Q: What does hybrid DFT (HSE06) give for Cr2ZnN (P63/mmc)?
A: The volume is 10.6 A^3/atom.

Task: estimate the hybrid DFT (HSE06) result for ScAgO<sub>2</sub> (P3m1).
Answer: volume 13.2 A^3/atom

Q: What does GFN1-xTB (tight binding) give for Ga<sub>5</sub>NP<sub>2</sub>As<sub>2</sub> (R3m)?
A: The volume is 21.2 A^3/atom.

Q: What does r2SCAN+D3(BJ) give for NbW<sub>3</sub>S<sub>4</sub>Se<sub>4</sub> (P-6m2) (-2% biaxial strain in the (0001) plane)?
A: The volume is 18.9 A^3/atom.

Q: What does HISS give for Nb<sub>3</sub>TiGe<sub>2</sub>Sn<sub>2</sub> (P3m1)?
A: The volume is 19.2 A^3/atom.

Q: What does hybrid DFT (HSE06) give for Ca3Ag2Ga (P4/mmm) (-1% biaxial strain in the (100) plane)?
A: The volume is 25.6 A^3/atom.

In experiments on C28H14O6 (P21/c) at ambient pressure, the volume is 10.24 Å³/atom (diffraction).
Q: What does PET-OMAD-S+D3(BJ) (machine-learned potential) give for C<sub>28</sub>H<sub>14</sub>O<sub>6</sub> (P2<sub>1</sub>/c) (at 8 GPa)?
A: The volume is 7.4 A^3/atom.

Q: What does PBEsol+D3(BJ) give for KLiTlSb (R3m)?
A: The volume is 29.1 A^3/atom.

Task: estimate the DFT-PBEsol result for Ta<sub>8</sub>Ru<sub>3</sub>Cd (P4/mmm).
Answer: volume 16.8 A^3/atom

Q: What does DFT-PBEsol give for Lu<sub>2</sub>AsSb (R-3m)?
A: The volume is 24.5 A^3/atom.

Task: estimate the DFT-PBEsol result for Fe<sub>2</sub>Cu<sub>4</sub>Al<sub>5</sub>In<sub>3</sub> (C2).
Answer: volume 15.2 A^3/atom

Q: What does DFT (r2SCAN) give for BeZn<sub>2</sub>SeTe<sub>2</sub> (Imm2)?
A: The volume is 24.5 A^3/atom.

Task: estimate the DFT-PBEsol result for Zr12AlGaO2 (R-3) (+0.5% biaxial strain in the (0001) plane).
Answer: volume 19.2 A^3/atom

Q: What does DFT-PBEsol give for PtCu<sub>6</sub>In (P-6m2) (at 5 GPa)?
A: The volume is 12.6 A^3/atom.

Q: What does DFT (r2SCAN) give for pyrite-type GeN<sub>2</sub> (Pa-3) (-0.5% biaxial strain in the (001) plane)?
A: The volume is 8.5 A^3/atom.

As measured, unstrained CdTiO3 (Pna21) has a volume of 11.03 Å³/atom (diffraction).
Task: estimate the PET-OMAD-S (machine-learned potential) result for orthorhombic perovskite cadmium titanate (Pnma) (+0.8% uniaxial strain along [001]).
Answer: volume 10.9 A^3/atom

Task: estimate the DFT-PBEsol result for RbKH<sub>2</sub>I<sub>4</sub> (I422) (+1.5% uniaxial strain along [100]).
Answer: volume 35.2 A^3/atom

Task: estimate the PET-OMat-S (machine-learned potential) result for K<sub>2</sub>ThCu<sub>2</sub>S<sub>4</sub> (C2/m).
Answer: volume 23.4 A^3/atom

When unstrained Bi2Se2Te (R-3m) is measured, the volume is 29.43 Å³/atom (diffraction).
Q: What does rev-vdW-DF2 give for skippenite (Bi<sub>2</sub>Se<sub>2</sub>Te) (+3% biaxial strain in the (11-20) plane)?
A: The volume is 32.1 A^3/atom.

When WAlO4 (C2/m) is measured, the volume is 9.78 Å³/atom (diffraction).
Task: estimate the MACE-MPA-0 (machine-learned potential) result for WAlO<sub>4</sub> (Cmmm) (remark: doubtful: it relaxed to a cell whose proportions differ from the given one's by over 8%).
Answer: volume 10.6 A^3/atom

Task: estimate the rev-vdW-DF2 result for Ta<sub>5</sub>W<sub>3</sub> (Im-3m).
Answer: volume 17.1 A^3/atom

Q: What does DFT (r2SCAN) give for Hf<sub>3</sub>Sc<sub>2</sub>In<sub>3</sub> (Immm)?
A: The volume is 21.9 A^3/atom.

When NbRh3 (Pm-3m) is measured, the volume is 14.43 Å³/atom (diffraction).
Task: estimate the rVV10 result for NbRh<sub>3</sub> (P6<sub>3</sub>/mmc).
Answer: volume 15.2 A^3/atom

Experiment gives Lu2Si2O7 (C2/m) a volume of 12.51 Å³/atom (293 K, diffraction).
Task: estimate the DFT (r2SCAN) result for C-type lutetium pyrosilicate.
Answer: volume 12.6 A^3/atom

Task: estimate the DFT-PBEsol result for Pb<sub>4</sub>CdSe<sub>3</sub>Te<sub>2</sub> (R-3m).
Answer: volume 28.9 A^3/atom

Q: What does PET-OMat-S (machine-learned potential) give for CeNi<sub>2</sub>P<sub>2</sub> (I4/mmm) (-0.8% biaxial strain in the (100) plane)?
A: The volume is 14.5 A^3/atom.

Task: estimate the DFT-PBEsol result for RhNi<sub>4</sub> (I4/mmm) (+1% biaxial strain in the (001) plane).
Answer: volume 11.2 A^3/atom

Task: estimate the rev-vdW-DF2 result for SbSeBr (antimony selenobromide) (P6<sub>3</sub>mc).
Answer: volume 29.8 A^3/atom

Task: estimate the MS-PBEl result for Cs2H2Te (C2/c).
Answer: volume 38.5 A^3/atom

In the lab, unstrained SrZnO2 (Pnma) shows a volume of 13.90 Å³/atom (diffraction).
Q: What does DFT (r2SCAN) give for SrZnO2 (R-3m) (+2% biaxial strain in the (10-10) plane)?
A: The volume is 19.2 A^3/atom.

In experiments on LiKSO4 (P63), the volume is 14.12 Å³/atom (diffraction).
Q: What does MACE-MPA-0 (machine-learned potential) give for LiKSO<sub>4</sub> (I-4)?
A: The volume is 16.6 A^3/atom.

Q: What does GAM give for Nb2Co2In (P4/mbm) (+1.5% uniaxial strain along [100])?
A: The volume is 15.6 A^3/atom.